{"formula": "rutile SnO2", "sg": "P42/mnm", "case": "at 4 GPa", "experimental value": "SnO2 (P42/mnm) at ambient pressure: volume 11.92 Å³/atom (diffraction)", "xc": "rigid-ion Morse (force field)", "volume [Å³ per atom]": 11.8}
{"formula": "SnSSe", "case": "free-standing 2D crystal", "xc": "HSEsol", "E_vac − E_VBM [eV]": 6.79}
{"formula": "Mo2S3Se", "sg": "Imm2", "case": "+3% biaxial strain in the (001) plane", "xc": "PBE+D3(BJ)", "volume [Å³ per atom]": 18.8}
{"formula": "lead cadmium zinc selenide Pb6CdZnSe8", "sg": "P2/m", "xc": "PET-OMAD-S (machine-learned potential)", "heat of formation [eV/atom]": -0.49}
{"formula": "Ta2O5", "sg": "Cmmm", "case": "-1.5% uniaxial strain along [001]", "xc": "PBE", "remark": "doubtful", "total energy per atom referenced to zero strain [meV atom⁻¹]": 7.325}
{"formula": "rubidium manganese selenide Rb2MnSe2", "sg": "Ibam", "case": "-1.2% biaxial strain in the (100) plane", "xc": "PBE", "largest atomic spin magnetic moment [μB]": 4.172, "total energy per atom referenced to zero strain [meV atom⁻¹]": 0.955, "average in-plane normal stress (+ tensile, − compressive) [GPa]": -0.395}
{"formula": "cadmium zinc oxide CdZnO2", "sg": "P3m1", "xc": "HSE06", "theoretical direct gap E_g,dir [eV]": 1.491}
{"formula": "Sb2SeTe2", "case": "free-standing 2D crystal, +3% uniaxial strain along a shortest lattice vector, other dimensions held", "xc": "PET-OMat-S (machine-learned potential)", "total energy per atom referenced to zero strain [meV atom⁻¹]": 4.321, "2D uniaxial stress σ (positive in tension) [N/m]": 1.414}
{"formula": "cubic perovskite HgCsCl3", "case": "+0.75% uniaxial strain along [110]", "xc": "PBEsol+D3", "total energy per atom referenced to zero strain [meV atom⁻¹]": 0.200, "uniaxial stress (+ tensile, − compressive) [GPa]": 0.288}
{"formula": "Zn2InAl3O8", "sg": "R-3m", "xc": "PBEsol", "CBM effective mass [m₀]": 0.30}
{"formula": "B2 CoAl", "sg": "Pm-3m", "experimental value": "a = 2.86 Å (CsCl type), density 6.04 g/cm³ (cubic, theoretical density)", "xc": "r2SCAN", "cell length a [Å]": 2.821, "theoretical density [g/cm^3]": 6.354, "average nearest-neighbor distance [Å]": 2.443, "d_min(Co–first shell) [Å]": 2.443, "maximum first-shell bond length around cobalt [Å]": 2.443}
{"formula": "indium gallium aluminum phosphide In4GaAlP6", "sg": "P3m1", "xc": "PET-MAD-S 1.6 (machine-learned potential)", "volume [Å³ per atom]": 23.9}
{"formula": "ScZnInO4", "sg": "R3m", "xc": "LDA", "CBM effective mass [m₀]": 0.26}
{"formula": "rock-salt NbC", "sg": "Fm-3m", "case": "+2.25% biaxial strain in the (001) plane", "experimental value": "unstrained NbC (Fm-3m): zone-centre TO phonon 17 THz, or 567 cm⁻¹ (zone-centre optical mode, TO and LO not distinguished)", "xc": "MEAM (force field)", "remark": "without LO-TO splitting", "highest Γ-point phonon frequency [1/cm]": 573}
{"formula": "Mg2PCl", "sg": "P-6m2", "xc": "PBEsol", "theoretical density [g/cm^3]": 2.129, "average nearest-neighbor distance [Å]": 2.581, "cell length a [Å]": 4.480, "c-axis length [Å]": 5.163, "d_avg (Mg site to first-shell neighbours) [Å]": 2.584}
{"formula": "Cd2HgS3", "sg": "P3m1", "case": "+1% biaxial strain in the (0001) plane", "xc": "Stillinger-Weber (force field)", "min. optical phonon freq. at Γ (imag. as negative) [1/cm]": 60.31}